First-principles data

Crystal; Space group; System; Method; Remark; Result; lab value
BaAgTeF; P4/nmm; -; HSE06; -; theoretical band gap 2.51 eV; -
monoclinic HfZr2O; No. 15; -; r2SCAN; -; volume 17.7 Å³ per atom; -
orthorhombic Sc3AlSi2; No. 71; -; r²SCAN, from the optical spectrum; -; plasma energy of the free electrons 3.26 eV; -
Ag2GeSeS2; Cmc21; bands: hse06, direction: fastest, kelvin: 300, field: 100, length: 50, alpha: 1.01; ensemble Monte Carlo (on r²SCAN's valleys corrected by HSE06, with an input set by hand); with an input chosen by hand; "maximum drift velocity of electrons 1.65 10⁷ cm/s; field at which electrons reach 90% of their maximum velocity 17 kV/cm; field at the electrons' peak velocity 23 kV/cm; fall of the electrons' velocity between the field of its maximum and twice that field 35 %; drift velocity of electrons at 100 kV/cm 0.56 10⁷ cm/s; mean energy of electrons at 100 kV/cm 0.618 eV"; -
tetragonal Rb2KScF6; -; -; HSE06 with independent particles; -; "Abbe number on HSE06's bands 96.4; electronic permittivity by independent particles on HSE06's bands 2.03; absorption coefficient at 193 nm on HSE06's bands 0 per μm"; -
tetragonal ErMn2Ge2; No. 139; -; r2SCAN; 4f moments left out; net magnetic moment 0.00 μB per atom; -
monoclinic SrP2; No. 14; -; HSE06, with r²SCAN's spin-orbit correction; -; theoretical band gap in the photodiode 1.39 eV; -
monoclinic Bi7O5F11; No. 5; -; r2SCAN; -; net magnetic moment 0.00 μB per atom; -
orthorhombic SrGa2Te4; No. 66; -; r2SCAN; -; theoretical least direct gap 0.89 eV; SrGa2Te4 (I4/mcm): band gap 0.93 eV (powder, 295 K, diffuse reflectance)
triclinic GaSe2; No. 2; -; HSE06 with spin-orbit coupling where it matters, at 300 K; -; density-of-states mass of the holes in HSE06 4.07 mₑ; -
rhombohedral Zr5Sn2C3; No. 166; (0001) facet; r2SCAN; -; surface energy 1.95 J/m²; -
Sr3Cu2Si3; Amm2; -; r2SCAN; -; bulk modulus 37 GPa; -
triclinic Sr3Ru2O9; No. 2; -; an independent-particle absorption spectrum (r²SCAN, shifted to HSE06's gap); -; "theoretical height of the onset of absorption above the band gap 0.03 eV; birefringence at 589 nm 0.229; refractive index at 589 nm 2.39"; -
Li2LaNb2O7; I4/mmm; -; r2SCAN; -; "spin polarisation of the current, negative for the minority spin 0.00 %; lowest plasma frequency of any direction 0.10 eV; highest plasma frequency of any direction 3.25 eV; resistivity times mean free path 39.4 10⁻¹⁶ Ω m²; resistivity times mean free path, along the best axis 26.3 10⁻¹⁶ Ω m²; root-mean-square Fermi velocity 5.67 10⁵ m/s"; -
tetragonal Hf2TaGe2; No. 127; -; r²SCAN, from the optical spectrum; -; plasma energy of the free electrons 3.62 eV; -
ferroelectric LiTaO3; R3c; -; PBE0, of the electrons alone, at long wavelengths; -; "birefringence 0.000; refractive index 2.072"; size of the birefringence 0.006 (single crystal, at 589 nm), refractive index 2.176 (trigonal, at 633 nm)
CuGaSeS; I212121; -; strained cells' levels (r²SCAN, without spin-orbit coupling); -; electrons' deformation potential 6.8 eV; -
monoclinic KSbS2; No. 14; -; HSE06; -; "theoretical least direct gap 2.60 eV; theoretical band gap with spin-orbit coupling 2.56 eV"; KSbS2 (C2/c): band gap 1.67 eV (polycrystal, 300 K, database entry flagged as not calculated)
monoclinic Ba3Ti3O8; No. 12; (100) facet; r2SCAN; -; surface energy 0.90 J/m²; -
tetragonal La4Bi2O; No. 139; -; r²SCAN+rVV10; -; bulk modulus 65 GPa; -
double perovskite Ba2YSbO6; -; -; r2SCAN; -; bulk modulus 144 GPa; -
YZr4Ru5; P4/mmm; -; r2SCAN; -; bulk modulus 171 GPa; -
orthorhombic MgSiAsP; No. 24; -; r²SCAN+rVV10; -; "shear modulus 34 GPa; Young's modulus 89 GPa"; -
tetragonal Ca2PrZn; No. 139; -; r²SCAN+rVV10; 4f moments left out; net magnetic moment 0.00 μB per atom; -
monoclinic Y4Mg3Ir2; No. 10; (10-1) facet; r2SCAN; -; surface energy 0.79 J/m²; -
monoclinic Ag2Ga2Te3S; No. 5; -; r²SCAN+rVV10; -; "lattice thermal conductivity along a at 300 K by the Boltzmann equation in r2SCAN 0.81 W/(m K); lattice thermal conductivity along b at 300 K by the Boltzmann equation in r2SCAN 0.82 W/(m K); lattice thermal conductivity along c at 300 K by the Boltzmann equation in r2SCAN 0.74 W/(m K); free path beyond which half of the heat is carried at 300 K by the Boltzmann equation in r2SCAN 10.3 nm; mean lattice thermal conductivity with one isotope of each element at 300 K by the Boltzmann equation in r2SCAN 0.76 W/(m K); share of the heat-carrying phonons' scattering that is by four-phonon collisions at 300 K by the Boltzmann equation in r2SCAN 24.5 %"; -
CoP2; P21/c; -; r2SCAN; -; "density 5.17 g/cm³; energy above competing phases -10 meV/atom; cohesive energy 4.35 eV/atom"; density 5.08 g/cm³ (monoclinic, 300 K)
rhombohedral AuScS2; No. 166; -; r2SCAN; -; "density 5.59 g/cm³; energy above competing phases 24 meV/atom; cohesive energy 4.73 eV/atom"; -
TmZnAsO; P4/nmm; -; r2SCAN; -; "density 8.13 g/cm³; energy above competing phases -4 meV/atom"; -
Nd2Rh4Sn3; Cmce; (150) surface; r2SCAN; -; work function 3.76 eV; -
trigonal Sc2CoCuSn2; No. 156; -; r2SCAN; -; "largest atomic moment 1.55 μB; magnetisation 0.00 T; size of the spin polarisation at Fermi level 0.00 %; lead of parallel spins over the best other order -80 meV per magnetic atom"; -
cubic Cs2MnFe(CN)6 (cesium manganese(II) hexacyanoferrate(II)); No. 225; -; time-dependent r²SCAN; -; main peak of electron energy loss by TDDFT 20.3 eV; -